Computed values

Calculations on Sc at the In position (Sc(In)) (site 2 of 4) in monoclinic In4GaAl3N8 (space group Pm, #6) (1 out of 8) with HSE06 hybrid DFT yield an energy of substitution of -3.7 eV.
With SevenNet-l3i5 (machine-learned potential), we obtain for Cl at the S position (Cl(S)) (site 1 of 3) in monoclinic Ta4MoS3Se7 (space group Cm, #8) (1 out of 9) (remark: doubtful: it includes the strain energy of another functional's geometry) an energy of substitution of -0.3 eV.
In the lab, LaNbO4 (C2/c) shows a volume of 13.85 Å³/atom (diffraction). With optB88-vdW, we obtain for t-LaNbO4 a volume of 14 Å^3/atom.
With OFR2, we obtain for Al substituting for Sn (site 1 of 3) in Ba2Ir3AgSn4 (space group C222) (1 in 12) a DOS within ~0.4 eV of EF of 0.684 states/eV per atom.
With PET-OMat-S (machine-learned potential), we obtain for hexagonal Zr3Ta3NiGe2 (space group P-62m, #189) a θD from the mean sound velocity of 331.7 K.
Calculations on a sheet of ZrSe2 (space group P-6m2) (1 layer) with DFT-LDA (remark: doubtful: it includes the strain energy of another functional's geometry) yield an E_f of -1.1 eV atom⁻¹.
With HSE06 hybrid DFT, we obtain for tetragonal NiAgIn4 (space group P4/mmm, #123) a DOS within ~0.4 eV of EF of 0.332 states/eV per atom.
Calculations on rhombohedral In2Ga3AlN6 (space group R3, #146) with r2SCAN meta-GGA yield a cell parameter a of 5.707 angstrom and a c-axis lattice parameter of 16.01 angstrom.
Calculations on orthorhombic Ti3VN4 (space group Cmmm, #65) with HISS yield a DOS within ~0.4 eV of EF of 0.288 states/eV per atom.
Calculations on a neutral Te vacancy (V(Te)) (next to 2 Cd and 2 Hg) in monoclinic CdHg4Se3Te2 (space group Cm, #8) (relative to the pure elements, supercell of 30 atoms) with HSE06 hybrid DFT (remark: doubtful: it includes the strain energy of another functional's geometry) yield a defect formation energy of 1.7 eV.
With r2SCAN meta-GGA, we obtain for a neutral Pd vacancy (V(Pd)) (8-fold site) in tetragonal Pd3AgCu2 (space group P4/mmm, #123) (cell size N_atoms = 24) a mean outward relaxation of the nearest neighbours around the defect of -0.145 angstrom and a maximum host-atom displacement of 0.145 angstrom.
Calculations on a neutral Au interstitial in Ba2Pt3AuGa4 (space group P-4m2) (30-atom cell, from the pure elements) with rMS-RPBEl (remark: doubtful: it includes the strain energy of another functional's geometry) yield a defect formation energy of 0.9 eV.
With r2SCAN meta-GGA, we obtain for neutral Ga on the Co site (Ga(Co)) in tetragonal FeCoGa (space group I4mm, #107) (relative to the pure elements, supercell of 27 atoms) (remark: doubtful) a defect formation energy of 1.3 eV.
With HISS, we obtain for Al at the Co position (Al(Co)) (next to 4 B, 2 Co and 9 Fe) in orthorhombic Fe3Co4NiB4 (space group Amm2, #38) (1 out of 12) a DOS within ~0.4 eV of EF of 0.206 states/eV per atom, a spin polarization P close to the Fermi level of 8.43 %, a cell spin magnetic moment of 41.97 μ_B and a highest spin moment of any atom of 3.031 μ_B.
With HSE06 hybrid DFT, we obtain for the (100) facet of orthorhombic HPN2 (space group P2_12_12_1, #19) (9.3 Å slab) a computed energy band gap of 3.4 eV.
With PBEsol+D3(BJ), we obtain for the (110) facet of tetragonal AgZnGa (space group I4mm, #107) (12.2 Å slab) an electron work function of 4.4 eV.
Calculations on neutral Ta on the Co site (Ta(Co)) in cubic TaRuCoZn (space group F-43m, #216) (relative to the pure elements, supercell of 32 atoms) with HSE06 hybrid DFT (remark: doubtful: it includes the strain energy of another functional's geometry) yield a defect formation energy of 2.3 eV.
Calculations on the (100) facet of orthorhombic In3P2As (space group Pmn2_1, #31) (10.5 Å slab) with TASK yield a VBM depth below vacuum of 5.3 eV.
With r²SCAN+rVV10, we obtain for a 2D sheet of monoclinic MnAsSe4 (space group C2/m, #12) (thickness of 2 layers) a computed energy band gap of 0.0 eV.
Calculations on monoclinic Sr2Bi2O2S3 (space group C2/m, #12) with HISS yield a computed smallest valence-to-conduction band gap at the same k-point of 2.432 eV.
Calculations on the (010) facet of monoclinic Li2NiO3 (space group C2/m, #12) (4.2 Å slab) with r2SCAN meta-GGA (remark: doubtful: it includes the strain energy of another functional's geometry) yield a γ_surf of 2.4 J/m2.
Calculations on monoclinic Si8Ge5CSn2 (space group Pm, #6) with PET-OMat-S (machine-learned potential) yield a volume of 22 Å^3/atom.
With r²SCAN+rVV10, we obtain for Ag at the Hg position (Ag(Hg)) in rhombohedral Rb2K2HgP2 (space group R-3m, #166) (1 out of 4) a cell spin magnetic moment of 1 μ_B and a highest spin moment of any atom of 0.203 μ_B.
Calculations on triclinic Y6Sc6ON11 (space group P1, #1) (distant pair) with HSE06 hybrid DFT yield a computed largest energy gap near the Fermi level of 1.065 eV and a computed highest occupied to lowest unoccupied eigenvalue gap of 0.000 eV.